{"compound": "SnNi5", "space_group": "#12", "method": "r²SCAN", "remark": "the magnetic order is undecided", "net magnetic moment μ [μB/atom]": 0.29}
{"compound": "α-Bi2O2(SeO3)", "space_group": "Aem2", "method": "r²SCAN, static, by perturbation theory", "static SHG d_max (parallel polarizations) [pm/V]": 2.09, "static Kurtz–Perry effective NLO coefficient d_KP [pm/V]": 1.23}
{"compound": "Rh3Ca4 (110)", "space_group": "#15", "method": "r²SCAN", "γ_surf [J/m^2]": 0.74}
{"compound": "Pb3CuCa5", "space_group": "#193", "method": "r²SCAN", "ratio of the second-largest to the largest principal plasma energy": 0.46, "solar absorptivity of a planar surface [%]": 46, "visible light transmittance of a film 200 nm thick [%]": 0.00, "localized surface plasmon resonance quality factor −ε_1/ε_2 at 555 nm": 0.28, "optical reflectivity at a wavelength of 555 nm [%]": 57, "reflectivity difference ΔR between polarisations at λ = 555 nm [points]": 14}
{"compound": "BaNiO3", "space_group": "Pm-3m", "measured": "BaNiO3 (P63mc): volume = 13.20 Å³/atom (diffraction)", "method": "r²SCAN", "average volume per atom [Å3/atom]": 12.0}
{"compound": "Co2CaSi3", "space_group": "#139", "method": "r²SCAN", "density [g/cm³]": 4.47, "E_compound − E_competing phases [meV atom⁻¹]": 151, "cohesive energy E_c [eV per atom]": 4.62, "DOS at the Fermi level [per eV per atom]": 0.51}
{"compound": "Bi2O2(BO3)", "space_group": "Cmc21", "system": "(201) surface", "method": "r²SCAN", "γ_surf [J/m^2]": 0.50}
{"compound": "CuZr2S4", "space_group": "Fd-3m", "method": "r²SCAN+rVV10", "ΔH_f [eV per atom]": -1.55}